Relaxed structures from a DFT study of Mg on Nb's site in LiNbO3 (R3c)

They can include metastable forms and reference structures, such as a clean host or a free molecule. Learned potentials proposed many of the starting structures, and made any amorphous part.

A periodic cell (Li16MgNb15O48, charge +3), relaxed in HSE06 with forces of up to 0.19 eV/Å left:
80
Lattice="-5.1376 -8.8986 0 -10.2753 0 0 -5.1376 -2.9662 -9.2559" pbc="T T T"
Li -12.821 -7.391 -9.205
Li -7.784 -7.3 -9.223
Nb -17.804 -10.189 -8.936
Nb -10.327 -5.908 -8.556
Nb -12.895 -10.401 -8.466
Nb -15.431 -5.989 -8.534
O -14.687 -4.505 -7.785
O -17.419 -8.908 -7.652
O -9.269 -7.178 -7.669
O -11.931 -6.229 -7.657
O -14.576 -10.601 -7.636
O -14.427 -7.295 -7.629
O -6.794 -6.152 -7.609
O -9.776 -4.359 -7.641
O -11.976 -2.88 -7.647
O -6.886 -2.866 -7.649
O -12.203 -8.918 -7.548
O -9.299 -10.653 -7.299
Li -12.85 -4.63 -7.057
Li -7.87 -4.502 -6.997
Li -15.477 -8.904 -6.935
Li -10.331 -8.618 -6.93
Mg -5.407 -3.403 -6.586
O -13.541 -2.054 -6.35
Nb -12.912 -7.447 -6.214
Nb -7.749 -7.384 -6.215
Nb -10.281 -2.93 -6.17
O -3.778 -2.875 -5.467
O -13.465 -5.853 -5.355
O -16.107 -10.333 -5.319
O -13.905 -8.726 -5.299
O -8.853 -8.694 -5.343
O -11.256 -7.727 -5.306
O -16.414 -7.639 -5.32
O -8.423 -5.896 -5.328
O -11.391 -4.221 -5.325
O -8.683 -3.167 -5.285
O -6.221 -4.417 -5.211
Li -10.284 -5.837 -4.762
Li -15.372 -5.928 -4.62
Li -7.671 -10.216 -4.402
Li -7.966 -1.464 -4.436
Nb -7.572 -4.426 -3.993
Nb -15.471 -8.854 -3.898
Nb -10.217 -8.729 -3.809
Nb -12.789 -4.547 -3.826
O -11.905 -9.157 -3.11
O -4.219 -4.661 -3.072
O -4.168 -1.297 -3.088
O -6.817 -9.104 -3.005
O -14.822 -7.344 -3.023
O -11.858 -5.837 -2.958
O -9.406 -4.636 -3.019
O -12.271 -2.928 -3.047
O -7.103 -2.887 -3.034
O -9.311 -1.258 -3.002
O -9.574 -7.321 -2.907
O -6.769 -5.786 -2.91
Li -12.908 -7.517 -2.586
Li -10.313 -2.866 -2.377
Li -5.12 -2.944 -2.387
Li -7.684 -7.456 -2.199
Nb -10.097 -5.713 -1.651
Nb -5.278 -5.912 -1.624
Nb -7.731 -1.507 -1.587
Nb -2.597 -1.488 -1.584
O -8.723 -2.819 -0.751
O -13.493 -8.809 -0.736
O -8.333 -8.825 -0.734
O -11.178 -7.271 -0.707
O -13.784 -6.101 -0.694
O -10.992 -4.424 -0.676
O -5.793 -4.391 -0.714
O -3.638 -2.76 -0.71
O -11.25 -1.746 -0.731
O -6.11 -1.656 -0.681
O -6.099 -7.237 -0.626
O -8.609 -6.081 -0.648
Li -10.289 -0.103 -0.262
Li -4.994 -0.059 -0.078

A periodic cell (Li16MgNb15O48, charge +1, net moment 2 μB), relaxed in HSE06 with forces of up to 0.17 eV/Å left:
80
Lattice="-5.1376 -8.8986 0 -10.2753 0 0 -5.1376 -2.9662 -9.2559" pbc="T T T"
Li -7.709 -7.412 -9.253
Nb -18.029 -10.371 -8.551
Nb -15.365 -5.953 -8.551
Nb -10.265 -5.935 -8.561
Nb -12.867 -10.413 -8.511
O -9.388 -10.576 -7.798
O -14.599 -4.508 -7.76
O -17.37 -8.84 -7.652
O -14.384 -7.293 -7.663
O -9.241 -7.223 -7.665
O -11.893 -6.223 -7.672
O -6.865 -2.901 -7.727
O -11.89 -2.791 -7.671
O -14.537 -10.587 -7.646
O -12.174 -8.926 -7.596
O -6.726 -6.104 -7.63
O -9.72 -4.412 -7.641
Li -10.219 -8.861 -7.141
Li -12.744 -4.544 -7.106
Li -7.844 -4.465 -7.053
Li -15.421 -8.89 -6.97
Mg -5.247 -3.165 -6.725
Nb -7.659 -7.409 -6.254
Nb -12.846 -7.453 -6.233
Nb -10.331 -2.905 -6.245
O -13.443 -5.885 -5.358
O -8.304 -5.843 -5.376
O -11.483 -4.179 -5.373
O -16.09 -10.301 -5.343
O -13.85 -8.746 -5.342
O -8.697 -8.654 -5.305
O -11.203 -7.739 -5.336
O -16.329 -7.614 -5.339
O -6.13 -4.408 -5.316
O -8.74 -3.196 -5.332
O -4.075 -2.503 -5.204
O -5.195 -1.815 -5.173
Li -10.215 -5.904 -4.658
Li -15.343 -5.949 -4.628
Li -7.646 -10.246 -4.485
Li -7.914 -1.533 -4.518
Nb -15.41 -8.876 -3.913
Nb -7.761 -4.5 -3.894
Nb -10.194 -8.803 -3.845
Nb -12.778 -4.566 -3.845
O -11.872 -9.181 -3.117
O -9.417 -4.681 -3.052
O -4.237 -4.654 -3.129
O -12.264 -2.955 -3.051
O -7.065 -2.942 -3.122
O -9.269 -1.31 -3.058
O -6.751 -9.118 -3.013
O -14.781 -7.356 -3.043
O -9.58 -7.319 -2.984
O -11.844 -5.844 -2.994
O -6.766 -5.766 -2.978
O -4.102 -1.227 -2.94
Li -5.109 -2.957 -2.365
Li -12.832 -7.483 -2.27
Li -7.659 -7.427 -2.253
Li -10.294 -2.95 -2.343
Nb -5.142 -5.926 -1.612
Nb -7.69 -1.516 -1.631
Nb -2.565 -1.476 -1.561
Nb -10.246 -5.927 -1.516
O -13.44 -8.864 -0.798
O -13.767 -6.132 -0.756
O -8.682 -2.849 -0.789
O -8.35 -8.84 -0.727
O -11.261 -7.255 -0.725
O -6.145 -7.223 -0.721
O -8.623 -6.114 -0.665
O -10.939 -4.409 -0.716
O -5.753 -4.4 -0.738
O -3.553 -2.796 -0.691
O -11.178 -1.703 -0.737
O -6.071 -1.715 -0.73
Li -15.371 -8.876 -0.194
Li -10.317 -8.896 -0.021
Li -7.663 -4.447 0

A periodic cell (Li16MgNb15O48, charge +1, net moment 2 μB), relaxed in DD-RSH-CAM with forces of up to 0.12 eV/Å left:
80
Lattice="-5.1376 -8.8986 0 -10.2753 0 0 -5.1376 -2.9662 -9.2559" pbc="T T T"
Li -7.709 -7.406 -9.252
Nb -18.031 -10.371 -8.554
Nb -10.269 -5.937 -8.557
Nb -12.871 -10.417 -8.515
Nb -15.366 -5.953 -8.549
O -9.382 -10.581 -7.814
O -14.626 -4.509 -7.754
O -17.393 -8.843 -7.651
O -14.375 -7.275 -7.659
O -9.236 -7.204 -7.666
O -11.883 -6.239 -7.673
O -6.863 -2.884 -7.724
O -11.888 -2.773 -7.669
O -14.527 -10.607 -7.645
O -12.198 -8.929 -7.606
O -6.715 -6.122 -7.631
O -9.742 -4.414 -7.644
Li -10.231 -8.855 -7.177
Li -12.75 -4.553 -7.123
Li -7.852 -4.457 -7.063
Li -15.416 -8.891 -6.972
Mg -5.246 -3.145 -6.734
Nb -7.662 -7.41 -6.251
Nb -12.84 -7.459 -6.233
Nb -10.341 -2.908 -6.243
O -8.277 -5.841 -5.373
O -11.498 -4.156 -5.372
O -16.068 -10.305 -5.343
O -13.859 -8.728 -5.34
O -8.694 -8.628 -5.297
O -11.215 -7.773 -5.338
O -16.339 -7.629 -5.343
O -13.414 -5.902 -5.348
O -6.117 -4.381 -5.306
O -8.761 -3.217 -5.334
O -4.085 -2.478 -5.22
O -5.185 -1.795 -5.19
Li -15.331 -5.939 -4.628
Li -10.18 -5.931 -4.637
Li -7.646 -10.236 -4.482
Li -7.942 -1.543 -4.51
Nb -15.414 -8.874 -3.914
Nb -7.766 -4.5 -3.889
Nb -10.197 -8.807 -3.849
Nb -12.762 -4.571 -3.841
O -11.851 -9.195 -3.102
O -4.213 -4.675 -3.129
O -7.095 -2.938 -3.122
O -9.259 -1.284 -3.059
O -6.741 -9.138 -3.021
O -14.809 -7.357 -3.044
O -9.606 -7.325 -2.986
O -11.831 -5.834 -2.986
O -6.758 -5.743 -2.974
O -9.405 -4.697 -3.047
O -12.277 -2.966 -3.042
O -4.087 -1.216 -2.95
Li -5.102 -2.962 -2.366
Li -12.836 -7.48 -2.255
Li -7.658 -7.426 -2.251
Li -10.289 -2.942 -2.323
Nb -5.145 -5.931 -1.61
Nb -7.691 -1.516 -1.629
Nb -2.561 -1.478 -1.566
Nb -10.247 -5.93 -1.516
O -13.421 -8.867 -0.798
O -13.777 -6.149 -0.764
O -8.693 -2.825 -0.786
O -8.326 -8.844 -0.73
O -11.264 -7.243 -0.718
O -6.148 -7.208 -0.723
O -8.637 -6.135 -0.667
O -10.914 -4.418 -0.709
O -5.729 -4.406 -0.735
O -3.563 -2.771 -0.688
O -11.194 -1.72 -0.735
O -6.084 -1.736 -0.729
Li -15.368 -8.873 -0.206
Li -10.324 -8.901 -0.015
Li -7.667 -4.452 -0.001

A periodic cell (Li16MgNb15O48, net moment 1 μB), relaxed in DD-RSH-CAM with forces of up to 0.18 eV/Å left:
80
Lattice="-5.1376 -8.8986 0 -10.2753 0 0 -5.1376 -2.9662 -9.2559" pbc="T T T"
Li -15.413 -11.845 -9.252
Nb -12.843 -10.416 -8.582
Nb -17.964 -10.344 -8.539
Nb -15.379 -5.941 -8.511
Nb -10.288 -5.913 -8.546
O -6.686 -2.793 -7.82
O -14.461 -10.632 -7.661
O -9.307 -10.437 -7.729
O -12.215 -8.877 -7.706
O -17.334 -8.817 -7.654
O -9.219 -7.176 -7.664
O -14.649 -4.502 -7.723
O -9.656 -4.395 -7.678
O -14.394 -7.278 -7.641
O -11.856 -6.197 -7.622
O -6.727 -6.095 -7.588
O -11.844 -2.753 -7.637
Li -7.739 -4.39 -7.17
Li -10.246 -8.786 -7.137
Li -15.412 -8.93 -6.978
Li -12.794 -4.481 -6.918
Mg -4.836 -2.986 -6.647
Nb -12.868 -7.512 -6.255
Nb -7.684 -7.393 -6.227
Nb -10.277 -2.96 -6.237
O -8.733 -8.695 -5.358
O -11.207 -7.912 -5.384
O -11.208 -4.307 -5.368
O -16.04 -10.359 -5.331
O -13.869 -8.771 -5.348
O -16.35 -7.65 -5.329
O -13.378 -6.015 -5.312
O -8.228 -5.845 -5.322
O -13.614 -3.289 -5.333
O -8.667 -3.204 -5.311
O -6.125 -3.581 -5.182
O -6.073 -2.289 -5.209
Li -2.624 -1.528 -4.694
Li -10.379 -5.883 -4.592
Li -15.252 -6.127 -4.487
Li -7.859 -1.489 -4.489
Nb -12.872 -4.343 -4.006
Nb -15.449 -8.919 -3.908
Nb -10.209 -8.783 -3.85
Nb -7.816 -4.411 -3.848
O -14.804 -7.387 -3.053
O -11.743 -5.752 -3.054
O -6.658 -5.663 -3.115
O -4.189 -4.704 -3.071
O -4.137 -1.316 -3.112
O -11.853 -9.145 -3.042
O -6.775 -9.116 -3.025
O -9.59 -7.333 -3.018
O -9.374 -4.61 -2.963
O -12.208 -2.92 -2.996
O -9.274 -1.278 -3.01
O -7.162 -2.924 -2.937
Li -12.835 -7.368 -2.395
Li -5.156 -2.955 -2.369
Li -7.682 -7.345 -2.252
Li -10.315 -2.918 -2.262
Nb -10.381 -5.879 -1.576
Nb -5.108 -5.888 -1.62
Nb -7.722 -1.471 -1.558
Nb -2.567 -1.497 -1.611
O -8.355 -8.864 -0.766
O -6.172 -7.186 -0.813
O -8.697 -6.151 -0.762
O -13.478 -8.842 -0.711
O -11.301 -7.243 -0.725
O -13.773 -6.118 -0.746
O -10.952 -4.394 -0.665
O -5.744 -4.395 -0.718
O -8.733 -2.786 -0.723
O -3.598 -2.764 -0.736
O -11.241 -1.715 -0.707
O -6.102 -1.692 -0.673
Li -5.192 -8.855 -0.129
Li -7.723 -4.522 -0.058
Li -2.605 -4.411 -0.006
